First-principles data

YPd<sub>2</sub>Sb (space group P6<sub>3</sub>/mmc, No. 194); PBEsol; E<sub>f</sub>: -0.92 eV per atom
SrLa2PbO6 (space group R-3); PBEsol; E<sub>f</sub>: -2.61 eV per atom
HgSnSeTe (space group P4/mmm); RPA@r2SCAN; E<sub>f</sub>: -0.20 eV per atom
In<sub>7</sub>AlP<sub>8</sub> (space group Amm2, No. 38); PET-MAD-S 1.6 (machine-learned potential); E<sub>f</sub>: -0.41 eV per atom
Y<sub>2</sub>CoReCSi<sub>2</sub> (space group Cm, No. 8); r2SCAN; E<sub>f</sub>: -0.72 eV per atom
TiS<sub>5</sub> (space group Cmcm, No. 63); LDA (remark: doubtful: it includes the strain energy of another functional's geometry); E<sub>f</sub>: -0.80 eV per atom
Ti<sub>2</sub>CoAl<sub>3</sub> (space group P6<sub>3</sub>/mmc, No. 194); PBEsol; E<sub>f</sub>: -0.43 eV per atom
HfTiZr<sub>2</sub>O<sub>2</sub> (space group P1, No. 1); PBEsol; E<sub>f</sub>: -1.81 eV per atom
IrAuF<sub>6</sub> (space group R-3, No. 148); SevenNet-0 (machine-learned potential) (remark: doubtful: it relaxed to a cell whose proportions differ from the given one's by over 8%); E<sub>f</sub>: -1.21 eV per atom
MgCdHg<sub>2</sub>Te<sub>4</sub> (space group I-4m2, No. 119); PBEsol; E<sub>f</sub>: -0.28 eV per atom
ScInSeTe<sub>2</sub> (space group R-3m, No. 166); rev-vdW-DF2; E<sub>f</sub>: -0.81 eV per atom
Y<sub>4</sub>PdO<sub>7</sub> (space group C2/m, No. 12); r2SCAN (remark: doubtful: it includes the strain energy of another functional's geometry); E<sub>f</sub>: -3.30 eV per atom
Hg<sub>2</sub>Mg<sub>3</sub>SSe<sub>4</sub> (space group R3m, No. 160); PET-MAD-S 1.6 (machine-learned potential); E<sub>f</sub>: -0.99 eV per atom
Zr<sub>2</sub>ScRh<sub>3</sub> (space group Immm, No. 71); RPA@r2SCAN; E<sub>f</sub>: -0.84 eV per atom
Hf3CoNi2Si3 (space group P3m1); r2SCAN; E<sub>f</sub>: -0.46 eV per atom
Cu<sub>3</sub>S<sub>2</sub>Se (space group R3m, No. 160); N12; E<sub>f</sub>: -0.06 eV per atom
Ag<sub>3</sub>PS<sub>4</sub> (silver thiophosphate) (space group I-42m, No. 121); PBEsol; E<sub>f</sub>: -0.19 eV per atom
Al<sub>4</sub>N<sub>3</sub>P (space group Cm, No. 8); MS-B86bl; E<sub>f</sub>: -0.89 eV per atom
PtAl4Pb (space group P4/mmm); PBEsol; E<sub>f</sub>: -0.28 eV per atom
CsLiO2 (space group C2/c); LAK (remark: doubtful: it includes the strain energy of another functional's geometry); E<sub>f</sub>: -1.35 eV per atom
MgS (space group P3m1); PBEsol; E<sub>f</sub>: -1.42 eV per atom; vs experimental value: MgS (Fm-3m): formation enthalpy -1.793 eV/atom (298.15 K)
Al<sub>2</sub>P<sub>4</sub>N<sub>3</sub>As<sub>3</sub> (space group Amm2, No. 38); BEEF-vdW; E<sub>f</sub>: 0.17 eV per atom
TiZr<sub>2</sub>SSe<sub>5</sub> (space group P3m1, No. 156); HSE06 (remark: doubtful: it includes the strain energy of another functional's geometry); E<sub>f</sub>: -1.48 eV per atom
NbMo<sub>2</sub>Se<sub>2</sub>Te<sub>4</sub> (space group P3m1, No. 156); LDA (remark: doubtful: it includes the strain energy of another functional's geometry); E<sub>f</sub>: -0.48 eV per atom
MgZr<sub>2</sub>Pt<sub>9</sub> (space group P4/mmm, No. 123); PBEsol; E<sub>f</sub>: -0.93 eV per atom
Pt<sub>6</sub>Cu<sub>2</sub>Zn (space group Fmmm, No. 69); r2SCAN; E<sub>f</sub>: -0.23 eV per atom
SrScAuSe<sub>3</sub> (space group P2<sub>1</sub>/m, No. 11); MS1 (remark: doubtful: it includes the strain energy of another functional's geometry); E<sub>f</sub>: -1.47 eV per atom
Y4AuAl3 (space group Pmm2); r2SCAN; E<sub>f</sub>: -0.60 eV per atom
CdSr<sub>2</sub>O<sub>3</sub> (space group C2/m, No. 12); WC (remark: doubtful: it includes the strain energy of another functional's geometry); E<sub>f</sub>: -2.21 eV per atom
Au<sub>2</sub>SiSTe<sub>2</sub> (space group I4mm, No. 107); PET-OMat-S (machine-learned potential); E<sub>f</sub>: 0.05 eV per atom
Cd2As2O7 (space group P-1); r2SCAN-L; E<sub>f</sub>: -1.33 eV per atom
C3H7NO2 (space group P-1); r2SCAN+D3(BJ); E<sub>f</sub>: -0.52 eV per atom; vs experimental value: formation enthalpy -517.1 kJ/mol, or -0.4123 eV/atom